Computed values

When β-quartz silicon(IV) oxide (-2% biaxial strain in the (11-20) plane) is calculated with HSE06@PBE, the computed lowest direct bandgap is 7.813 eV. As measured, unstrained SiO2 (P42/mnm) has an optical gap of 8.75 eV (single crystal, 290 K, optical absorption threshold). When Sc2O3 [R3m] is calculated with MACE-MPA-0 (machine-learned potential), the V/N is 12.6 Å³ per atom. Experimentally, Sc2O3 (Ia-3) has a volume of 11.92 Å³/atom (diffraction). We ran DFT-PBEsol on GeSi3O8 [C2] (-1% uniaxial strain along [001]) and found that its V/N is 14.6 Å³ per atom. We ran DFT-PBEsol on CoFe2Pd [P3m1] and found that its V/N is 12.2 Å³ per atom. When wurtzite CdS [P63mc] is calculated with DFT-PBEsol, the C33 is 95.45 GPa, the C44 is 15.03 GPa, the VRH Poisson's ratio is 0.371, the isotropic aggregate VP is 4.186 km s⁻¹, the isotropic aggregate VS is 1.893 km s⁻¹ and the elastic Debye temperature θD is 217.9 K. When it is measured, the C33 is 93.9 GPa (hexagonal (6mm), single crystal), the C44 is 15.04 GPa (hexagonal, single crystal, constant electric field), the Poisson's ratio is 0.364 (isotropic average of measured elastic constants), the longitudinal speed of sound is 4.47 km/s, the transverse speed of sound is 1.79 km/s and the Debye temperature is 219 K (wurtzite, 0 K). When B2 cobalt monoaluminide (+1% biaxial strain in the (110) plane) is calculated with EAM (force field) (remark: without LO-TO splitting), the highest phonon wavenumber at q = 0 (without LO–TO splitting) is 374 cm⁻¹. When osbornite (titanium(III) nitride) (+1.6% uniaxial strain along [111]) is calculated with DFT-PBEsol, the density of states within about 0.2 eV of the Fermi energy is 0.410 states/eV per atom, the ⟨vF⟩ is 7.174 10⁵ m/s, the strain energy is 2.999 meV atom⁻¹ and the axial stress under uniaxial loading (tensile positive) is 6.902 GPa. We ran DFT-PBEsol on GeSc2Te4 [R-3m] and found that its formation energy is -0.28 eV per atom. We ran TPSS on TaVWN3 [Amm2] (-1.2% uniaxial strain along [001]) and found that its density of states within about 0.2 eV of the Fermi energy is 0.414 states/eV per atom. When Ce2SnS5 [Pbam] (-0.5% biaxial strain in the (100) plane) is calculated with CHGNet 0.3.0 (machine-learned potential) (remark: doubtful: it relaxed to a cell whose proportions differ from the given one's by over 8%), the strain energy is 0.295 meV atom⁻¹ and the average in-plane stress (tensile positive) is -0.408 GPa. We ran DFT-PBE on CuPt-ordered InGaAs2 [R3m] and found that its bulk elastic modulus is 54 GPa. When La2O6SnTi [R-3] is calculated with mBJ, the harmonic average of the effective mass of holes over crystal directions is 0.719 mₑ. When GeN8Si3SnZr [R3m] (+1.2% uniaxial strain along [0001]) is calculated with DFT (LDA), the average electron effective mass is 0.20 mₑ. When Ba2BiTaO6 [R-3] (-0.8% biaxial strain in the (0001) plane) is calculated with SevenNet-0+D3(BJ) (machine-learned potential), the frequency of the lowest Γ-point optical mode (negative values denote imaginary frequencies) is -34.46 cm⁻¹. When barium metasilicate (BaSiO3) [Amm2] (-2% biaxial strain in the (001) plane) is calculated with PBE0@PBE, the computed lowest direct bandgap is 6.256 eV. We ran SevenNet-l3i5 (machine-learned potential) on FeMo [R-3m] (remark: not the ground state) and found that its formation energy is 0.24 eV per atom. We ran WC on NaCuNb2O6 [R3] and found that its formation energy is -2.28 eV per atom. We ran DFT-PBE on Ru3Ir [Imm2] (-0.8% biaxial strain in the (100) plane) and found that its density of states within about 0.2 eV of the Fermi energy is 0.819 states/eV per atom, its ⟨vF⟩ is 5.882 10⁵ m/s, its strain energy is 4.064 meV atom⁻¹ and its average in-plane stress (tensile positive) is -5.650 GPa. When AlN5Sc4 [Immm] is calculated with DFT-PBEsol, the formation energy is -1.86 eV per atom. When GaAlO3 [R32] is calculated with DFT-PBEsol, the computed bandgap energy is 3.97 eV. In the lab, GaAlO3 (alloy, R-3c) shows a band gap of 6.45 eV (film, XPS energy-loss onset). When InN6Sc2Y3 [Cm] (+2% biaxial strain in the (001) plane) is calculated with SevenNet-l3i5 (machine-learned potential), the strain energy is 11.05 meV atom⁻¹ and the average in-plane stress (tensile positive) is 6.389 GPa. We ran LAK on SiSn [R3m] (-2.25% uniaxial strain along [11-20]) and found that its density of states within about 0.2 eV of the Fermi energy is 0.065 states/eV per atom, its strain energy is 4.549 meV atom⁻¹ and its axial stress under uniaxial loading (tensile positive) is -2.219 GPa. We ran DFT-PBE on AgNiSn2 [P-3m1] and found that its computed bandgap energy is 0.00 eV. We ran DFT-PBEsol on H6Mg2Os [Fm-3m] (+1.5% biaxial strain in the (111) plane) and found that its static dielectric constant κ is 17.5. When titanium nitride fluoride (TiNF) [F-43m] (on the lattice of ZrNF) is calculated with GW (G0W0 from PBE), the computed bandgap energy is 2.29 eV. We ran DFT-PBEsol on AgO6ScTi2 [I-42m] and found that its computed bandgap energy is 1.51 eV. We ran PBE+D3(BJ) on S4TiV [P-3m1] (-1.6% biaxial strain in the (0001) plane) and found that its lattice parameter a is 3.207 angstrom, its c lattice constant is 11.18 angstrom, its density is 3.786 g/cm³, its mean nearest-neighbour (NN) spacing is 2.363 angstrom, its min. Ti–1NN distance is 2.379 angstrom and its longest Ti–X distance (X = first-shell neighbor) is 2.379 angstrom. We ran HSE06@PBE on zinc-blende carborundum (-1.5% uniaxial strain along [001], other dimensions held) and found that its computed bandgap energy is 2.10 eV. When unstrained SiC (cubic, F-43m) is measured, the band gap is 2.39 eV (300 K). When delafossite CuO2Rh (+1.5% shear strain between [0001] and [1-100]) is calculated with DFT-PBEsol (remark: doubtful), the static dielectric constant κ is 13.4. When orthorhombic lanthanum orthotantalate (+3.6% shear strain between [100] and [010]) is calculated with DFT-PBE, the mean nearest-neighbour (NN) spacing is 2.036 angstrom, the min. La–1NN distance is 2.388 angstrom and the longest La–X distance (X = first-shell neighbor) is 3.131 angstrom. When CrWVO6 [P-421m] (+1.2% biaxial strain in the (001) plane) is calculated with MACE-MPA-0 (machine-learned potential), the V/N is 11.3 Å³ per atom. When AlB4N4P [R3m] is calculated with MACE-MPA-0 (machine-learned potential), the frequency of the lowest Γ-point optical mode (negative values denote imaginary frequencies) is 138.6 cm⁻¹.